Calculated properties

With PBEsol, we obtain for Ag2Cu2TeO6 (No. 12) an average volume per atom of 13.8 Å^3/atom.
Calculations on Na2WF4Cl2 (No. 123) with PBEsol (remark: doubtful: it relaxed to a cell whose proportions differ from the given one's by over 8%) yield an average volume per atom of 18.7 Å^3/atom.
Calculations on MgSb2O6 (P-421m) with PBE yield an average volume per atom of 12.0 Å^3/atom. In experiments on MgSb2O6 (P42/mnm), the volume is 10.97 Å³/atom (diffraction).
Calculations on ordered Sn0.5Ge0.25Si0.25 (No. 6) (-2% uniaxial strain along [001]) with PBE yield an average volume per atom of 28.4 Å^3/atom.
With Stillinger-Weber (force field), we obtain for ordered ZnS0.5Se0.5 (No. 115) an average volume per atom of 21.5 Å^3/atom.
Calculations on CrF3 (R-3c) with PBEsol+U yield an average volume per atom of 11.4 Å^3/atom.
With r2SCAN, we obtain for perovskite BaZrS3 (+1% biaxial strain in the (100) plane) an average volume per atom of 25.0 Å^3/atom.
With rev-vdW-DF2, we obtain for Pd2Si (No. 194) (at 16 GPa) an average volume per atom of 13.3 Å^3/atom. Experiment gives Pd2Si (P-62m) at ambient pressure a volume of 13.94 Å³/atom (diffraction).
With PBE, we obtain for ordered Ag2Sb0.5As0.5 (No. 99) (-1.5% uniaxial strain along [100]) an average volume per atom of 20.4 Å^3/atom.
With PBEsol, we obtain for ferroelectric orthorhombic HfO2 (-1.5% biaxial strain in the (001) plane) an average volume per atom of 10.8 Å^3/atom. When unstrained HfO2 (P21/c) is measured, the volume is 11.53 Å³/atom (diffraction).
Calculations on 2H-Ag with PBE+D3(BJ) yield an average volume per atom of 16.9 Å^3/atom. As measured, it has a volume of 17.81 Å³/atom (diffraction).
With PBEsol, we obtain for In3Cu5O4 (No. 8) (at 6 GPa) an average volume per atom of 14.5 Å^3/atom.